First-principles data

SnO2 (space group I4/m, no. 87), uniaxially strained by +1.6% along [001], zero transverse strain by DFT (PBE) → mean distance to the nearest neighbour 2.090 Å, shortest distance from Sn to its first shell of neighbours 2.077 Å, longest distance from Sn to its first shell of neighbours 2.137 Å
beta-Si3N4 (space group P63/m), +0.75% biaxial strain in the (0001) plane by HSE06@PBE → calculated band gap 5.84 eV [expt.: unstrained Si3N4 (amorphous): band gap 5.0 eV (298 K)]
KTiPCl (space group R3m, no. 160), -3% [0001] uniaxial strain by DFT (PBEsol) → lattice constant a 3.735 Å, lattice constant c 21.35 Å, density 2.963 g/cm³, mean distance to the nearest neighbour 2.658 Å, shortest distance from Cl to its first shell of neighbours 2.734 Å, longest distance from Cl to its first shell of neighbours 2.734 Å
Sr5Fe2CrO10 (space group Fmm2, no. 42) by PBE+U → largest spin moment on one atom 4.140 μB
ordered In0.5Al0.5P (space group P-4m2, no. 115) by GLLB-SC → calculated smallest direct gap 2.533 eV [expt.: In0.5Al0.5P (zincblende random alloy, F-43m): smallest direct gap 2.6 eV (film, low-temperature optical absorption)]
CoRh2Ni3Al6 (space group Pmm2, no. 25) by AM05 → formation energy -0.78 eV per atom
In4Al2P5Sb (space group Cm, no. 8) by PET-MAD-S 1.6 (machine-learned potential) → shear modulus (Hill average) 31.36 GPa, Young's modulus (Hill average) 80.82 GPa, Poisson's ratio (Hill average) 0.288, Vickers hardness (empirical estimate) 4.736 GPa, longitudinal speed of sound in a polycrystal 4.935 km/s, transverse speed of sound in a polycrystal 2.691 km/s
ScInAl2O6 (space group P-3m1, no. 164) by DFT (PBEsol) → static dielectric constant 13.3
Fe6PtNi (space group P4/mmm, no. 123) by WC → net magnetic moment 2.11 μB per atom
Hf5ZrN6 (space group P2/m, no. 10), -1% (001) biaxial strain by DFT (PBE) → density of states within about 0.4 eV of the Fermi level 0.275 states/eV per atom
CdSnO2 (space group P2_1/m, no. 11), at a pressure of 8 GPa by r2SCAN meta-GGA → longest distance from O to its first shell of neighbours 2.357 Å, change in volume -10.10 %
θ-TaN by r2SCAN meta-GGA → density of states within about 0.2 eV of the Fermi level 0.029 states/eV per atom
Sn7ZnS8 (space group Cm, no. 8) by HSE06@PBE → calculated smallest direct gap 1.248 eV
TiPd4Te6Se4 (space group P3m1) by rev-vdW-DF2 → lattice constant a 3.899 Å, lattice constant c 26.57 Å, density 7.382 g/cm³, mean distance to the nearest neighbour 2.655 Å
ordered CdS0.5Se0.5 (space group P4/mmm, no. 123), -1.6% [001] uniaxial strain by HSEsol (remark: doubtful: the step to a band edge, which was taken from another method's bands, may not hold here) → calculated smallest direct gap 1.355 eV
Sr2MnFeO6 (space group P4/mmm, no. 123), -0.8% (100) biaxial strain by PW91 → volume 11.4 Å³ per atom
TaW6 (space group Fmmm, no. 69) by GFN1-xTB (tight binding) (remark: without LO-TO splitting) → highest zone-center phonon frequency 256 cm⁻¹
Ta6C5 (space group C2/m, no. 12) by PET-OMat-S (machine-learned potential) (remark: without LO-TO splitting) → highest zone-center phonon frequency 700 cm⁻¹
Sn2PbSi5 (space group Cm, no. 8) by GFN1-xTB (tight binding) → shear modulus (Hill average) 20.84 GPa, Young's modulus (Hill average) 55.42 GPa
ordered Ge0.25Si0.75O2 (space group C2/m, no. 12), ε_biax = +2.4% in the (001) plane, all other strains zero by PET-OMat-S (machine-learned potential) → energy relative to the unstrained cell 19.10 meV/atom, mean in-plane stress, positive in tension 14.33 GPa
Ge5C3 (space group P3m1, no. 156) by vdW-DF-cx (remark: doubtful: it includes the strain energy of another functional's geometry) → formation energy 0.48 eV per atom
WMoS2Se2 (space group Cm, no. 8) by PBE0@PBE → calculated smallest direct gap 2.344 eV [expt.: WMoS2Se2 (alloy, P63/mmc): optical gap 1.74 eV (nanostructure, UV-Vis absorbance)]
Ti3NbO8 (space group Immm, no. 71) by DFT (PBEsol) → volume 10.7 Å³ per atom
LiBiTi2O6 (space group R3, no. 146), -1% (0001) biaxial strain by DFT (PBE) → calculated band gap 2.73 eV